| Crystal | Space group | Case | Method | Remark | Volume [Å³ per atom] | experiment |
|---|---|---|---|---|---|---|
| monoclinic Li6Ba4TaNbN8 | C2 | - | PET-MAD-S 1.6 (machine-learned potential) | - | 15.2 | - |
| murchisite (Cr5S6) | - | - | r2SCAN meta-GGA | not the ground state | 17.1 | volume 16.21 Å³/atom (diffraction) |
| orthorhombic MgAl2Se4 (magnesium aluminum selenide) | Ima2 | C2 order | BEEF-vdW | - | 26.0 | - |
| monoclinic Mn3Cu5 intermetallic | P2/m | - | r2SCAN meta-GGA | - | 12.7 | - |
| cubic Rb3RhH6 (rubidium rhodium hydride) | Fm-3m | - | GGA-PBEsol | - | 16.0 | - |
| cubic TaCo2 intermetallic | Fd-3m | -1.5% biaxial strain in the (001) plane | GGA-PBEsol | - | 12.0 | unstrained TaCo2 (Fd-3m): volume 12.59 Å³/atom (diffraction) |
| hexagonal TiMnIr6 intermetallic | P-6m2 | - | r2SCAN meta-GGA | - | 14.1 | - |
| rhombohedral S | R-3 | at 0.5 GPa | HSE06+D3 | - | 24.3 | S (R-3) at ambient pressure: volume 24.10 Å³/atom (diffraction) |
| thoreaulite (Ta2SnO6) | - | -1.5% biaxial strain in the (010) plane | r2SCAN meta-GGA | - | 12.7 | unstrained Ta2SnO6 (Cc): volume 12.85 Å³/atom (diffraction) |
| trigonal GaAl2Bi3 intermetallic | P3m1 | - | rSCAN | - | 32.3 | - |
| rhombohedral TiWCo9Cu intermetallic | R3m | - | r2SCAN meta-GGA | doubtful | 11.3 | - |
| trigonal PtCu5Al4 intermetallic | P3m1 | -3.6% biaxial strain in the (0001) plane | EAM (force field) | - | 13.3 | - |
| Sn3Ge2Si7 | Cm | - | GFN1-xTB (tight binding) | - | 24.2 | - |
| monoclinic CaLu2TiP4 (calcium lutetium titanium phosphide) | P2/m | - | GGA-PBEsol | - | 19.4 | - |
| orthorhombic GaAl5As6 (gallium aluminum arsenide) | Pmm2 | +2.4% biaxial strain in the (001) plane | GGA-PBEsol | - | 23.4 | - |
| orthorhombic In3Ga2As3Sb2 | Imm2 | +3% uniaxial strain along [010] | r2SCAN meta-GGA | - | 29.1 | - |